Simulation summary

When HfTi3Mo2Ge4 (Amm2) is calculated with PET-OMat-S (machine-learned potential), the bulk modulus is 153 GPa. We ran rSCAN on monoclinic BaBiO₃ (C2/m, no. 12) (remark: doubtful: it includes the strain energy of another functional's geometry) and found that its formation energy per atom is -2.05 eV atom⁻¹. We ran r2SCAN meta-GGA on CrTe₂F (R3̄m, no. 166) and found that its cell volume per atom is 26.4 Å^3/atom. We ran r2SCAN+D3(BJ) on Sn₃SSe₃Te₂ (P3m1, no. 156) (P3m1 order with 0% unlike pairs) and found that its volumetric mass density is 5.867 g cm⁻³, its ⟨dNN⟩ is 2.750 angstrom, its length of lattice vector a is 3.888 angstrom and its unit-cell edge length c is 38.07 angstrom. We ran PET-MAD-S 1.6+D3(BJ) (machine-learned potential) on Sn₆GeSi₅ (P3m1, no. 156) and found that its cell volume per atom is 27.3 Å^3/atom. We ran r2SCAN meta-GGA on Sc₆Se₅ (C2/m, no. 12) and found that its bulk modulus is 78 GPa. We ran r2SCAN meta-GGA on Mg₂IrO₄ (P2/m, no. 10) and found that its formation energy per atom is -1.82 eV atom⁻¹. When C₆H₆BrN (P2₁/m, no. 11) is calculated with r2SCAN+D3(BJ) (remark: without LO-TO splitting), the top zone-centre optical mode is 3212 cm^-1. When Rb3Ag3As2 (R-3m) is calculated with PET-OMat-S (machine-learned potential), the single-crystal elastic constant C44 is 8.30 GPa, the Hill-averaged Poisson ratio is 0.345, the polycrystalline longitudinal elastic wave velocity vl is 2.387 km s⁻¹, the aggregate shear-wave velocity VS is 1.162 km s⁻¹ and the Debye temperature from elastic wave velocities is 122.8 K. We ran DFT-LDA on C30H12O4 (P-1) (at 8 GPa) and found that its computed minimum direct band gap is 1.088 eV. Experiment gives C30H12O4 (P-1) an optical gap of 2.2 eV (film, UV-vis absorption onset). We ran vdW-DF-C09 on Rb₆GaBAs₄ (C2, no. 5) (on the lattice of Cs6GaBAs4) and found that its computed minimum direct band gap is 0.994 eV. We ran SOGGA on Sn₃SeTe₂ (C2/c, no. 15) (-0.8% biaxial strain in the (001) plane) and found that its ΔE vs. the undeformed cell is 0.808 meV/atom and its half-trace of the in-plane stress tensor (compression negative) is -0.551 GPa. When CoRuAl₆ (R3m, no. 160) is calculated with SevenNet-0 (machine-learned potential), the lowest optical-branch frequency at the BZ center (negative for an imaginary mode) is 43.70 cm^-1. We ran PET-MAD-S 1.6+D3(BJ) (machine-learned potential) on C₃H₉ClSi (P2₁/m, no. 11) (+5.4% shear strain between [001] and [010]) and found that its ΔE vs. the undeformed cell is 0.355 meV/atom and its shearing stress is 0.171 GPa. When AgCu2PSe4 (P-42m) is calculated with HSE06 hybrid DFT, the computed E_gap is 1.19 eV. When MnPdN2 (I-42d) is calculated with PET-OMat-S (machine-learned potential), the cell volume per atom is 11.3 Å^3/atom.